formula; space group; functional; volume [Å³ per atom]; expt.
CsSbP2O8; P-3; PBEsol; 15.7; volume = 15.50 Å³/atom (293 K, diffraction)